Within HSE06+D3, Li3PS4 (lithium thiophosphate) (space group I-42m) is found to have a net magnetic moment of 0.00 μB per atom. GeTe4Tl2Zn (space group I-42m) was studied in r2SCAN+rVV10, where its shear modulus equals 16 GPa and its Young's modulus equals 40 GPa. Within r2SCAN+rVV10, As2CaNi2Zr (space group P6_3/mmc) is found to have an energy of the cheapest swap of two unlike atoms of 1.01 eV. Cu6GeZn5 (space group P2/m) was studied in r2SCAN+rVV10, where its shear modulus equals 34 GPa and its Young's modulus equals 94 GPa. Within r2SCAN+rVV10, Ca2OSe (space group P4/nmm) is found to have a net magnetic moment of 0.00 μB per atom. AlN3Ti4 MAX phase was studied in DFT-PBEsol, where its net magnetic moment equals 0.00 μB per atom. Within DD-RSH-CAM with spin-orbit coupling, Ge2LiN3 (space group Cmc2_1) is found to have a calculated excess of the least direct gap over the band gap by DD-RSH-CAM of 0.00 eV. Within DFT (r2SCAN), the (101) surface of PdSr2 (space group Pnma) is found to have a surface energy of 0.40 J/m². The (105) surface of In7Ir2Y (space group I4/mmm) was studied in r2SCAN+rVV10, where its surface energy equals 1.17 J/m². BaGe7N10 (space group Pc) was studied in DFT (r2SCAN), where its volume equals 13.9 Å³ per atom. Within DFT (r2SCAN), GdH2 (gadolinium dihydride) (space group Fm-3m) is found to have a net magnetic moment of 0.00 μB per atom. AgMn4O8 (space group Cm) was studied in hybrid DFT (HSE06), where its largest atomic moment equals 3.25 μB, its magnetisation equals 0.08 T and its lead of parallel spins over the best other order equals -18 meV per magnetic atom. Within DFT (r2SCAN), Mg2O3Zn (space group P-3m1) is found to have a calculated least direct gap of 4.00 eV. Sr3SiO5 (tristrontium silicate) (space group P4/ncc) was studied in DFT (r2SCAN), where its shear modulus equals 51 GPa and its Young's modulus equals 121 GPa. Be2P4PbSi (space group I-4) was studied in DFT (r2SCAN), where its formation energy equals -0.25 eV per atom. Within r2SCAN+U+rVV10, strontiofluorite (strontium fluoride) is found to have a volume of 16.0 Å³ per atom. When it is measured, the volume is 16.26 Å³/atom (diffraction). AuIn2Ni (space group Fm-3m) was studied in DFT (r2SCAN), where its density equals 11.47 g/cm³, its energy above competing phases equals 231 meV/atom, its cohesive energy equals 3.24 eV/atom and its states at Fermi level equals 0.30 per eV per atom. ReSi (space group P4/nmm) was studied in DFT (r2SCAN), where its bulk modulus equals 281 GPa. Within DFT (r2SCAN), Ga2Gd3Ni6 (space group Im-3m) (remark: the magnetic order is undecided) is found to have a largest atomic moment of 7.09 μB, a magnetisation of 1.49 T, a size of the spin polarisation at Fermi level of 17 % and a lead of parallel spins over the best other order of 3 meV per magnetic atom. Within DFT (r2SCAN), the (001) surface of anticotunnite magnesium silicide is found to have a surface energy of 0.81 J/m². KHTeOF4 (space group P21) was studied in hybrid DFT (HSE06), where its calculated least direct gap equals 6.97 eV and its calculated band gap with spin-orbit coupling equals 6.71 eV. Within hybrid DFT (HSE06), FO3SeY (space group P2_1/c) is found to have a volume of 13.7 Å³ per atom. ScTi2N2 (space group C2/m) was studied in DFT (r2SCAN), where its volume equals 12.2 Å³ per atom. ordered Cd0.75Zn0.25Te (space group P-43m) was studied in r2SCAN+rVV10, where its density equals 5.77 g/cm³, its energy above competing phases equals 8 meV/atom and its cohesive energy equals 2.47 eV/atom.